Simulation summary

Calculations on WNi5Ir4 (P-1) with r2SCAN meta-GGA yield a volume of 12.6 Å³ per atom.
With r²SCAN+rVV10, we obtain for Al2Se2S (C2/m) a volume of 22.7 Å³ per atom.
With r2SCAN meta-GGA, we obtain for ErYMgS4 (Imma) a volume of 24.4 Å³ per atom.
With r²SCAN+rVV10, we obtain for C28H24CoN6O8 (P-1) a volume of 10.0 Å³ per atom.
Calculations on W2Mo (P-3m1) with r2SCAN meta-GGA yield a volume of 15.8 Å³ per atom.
In the lab, C10H14B2Cl4N2O4Pd (P-1) shows a volume of 11.42 Å³/atom (100 K, diffraction). With r²SCAN+rVV10, we obtain for C10H14B2Cl4N2O4Pd (P-1) a volume of 11.0 Å³ per atom.
Calculations on C10H20N2O3 (P1) with r²SCAN+rVV10 yield a volume of 8.2 Å³ per atom.
Experimentally, LaNiO3 (R-3c) has a volume of 11.30 Å³/atom (diffraction). With r²SCAN+U, we obtain for cubic LaNiO3 a volume of 11.2 Å³ per atom.
Calculations on Sc2NbPd9 (P4/mmm) with r2SCAN meta-GGA yield a volume of 15.5 Å³ per atom.
With r2SCAN meta-GGA, we obtain for TiV8Mo3 (P3m1) a volume of 14.2 Å³ per atom.
Calculations on YCu5In7 (Imm2) with r2SCAN meta-GGA yield a volume of 18.6 Å³ per atom.
Calculations on Tl3BiS3 (P21/m) with r²SCAN+rVV10 yield a volume of 28.7 Å³ per atom.
With r2SCAN meta-GGA, we obtain for Hf4CuZn (P4/mmm) a volume of 19.0 Å³ per atom.
Calculations on La2CoPtO6 (R-3) with r²SCAN+U yield a volume of 12.5 Å³ per atom.
Calculations on Sr4Bi3F17 (P1) with r2SCAN meta-GGA yield a volume of 14.3 Å³ per atom.
When KNa2LiFe2Ti2Si8O24 (Cc) is measured, the volume is 11.47 Å³/atom (110 K, diffraction). Calculations on neptunite (KNa2LiFe2Ti2Si8O24) with r²SCAN+U yield a volume of 11.6 Å³ per atom.
Calculations on Ta2V2Mo3 (C2/m) with r2SCAN meta-GGA yield a volume of 15.6 Å³ per atom.
With r2SCAN meta-GGA, we obtain for RbNiNpS4 (P21/m) a volume of 23.9 Å³ per atom.
With r2SCAN meta-GGA, we obtain for Nb3Al2C (P4132) a volume of 14.9 Å³ per atom.
When Cd3AsCl3 (Pnma) is measured, the volume is 26.93 Å³/atom (diffraction). Calculations on Cd3AsCl3 (Pnma) with r²SCAN+rVV10 yield a volume of 26.7 Å³ per atom.
Calculations on In2GaPuBr6 (R3) with r²SCAN+rVV10 yield a volume of 35.0 Å³ per atom.
With r2SCAN meta-GGA, we obtain for Na4CePu3S8 (R-3m) a volume of 24.1 Å³ per atom.
With r²SCAN+rVV10, we obtain for CrTa2SeS5 (Cm) a volume of 19.5 Å³ per atom.
With r2SCAN meta-GGA, we obtain for Co3Rh (Pm-3m) a volume of 11.9 Å³ per atom.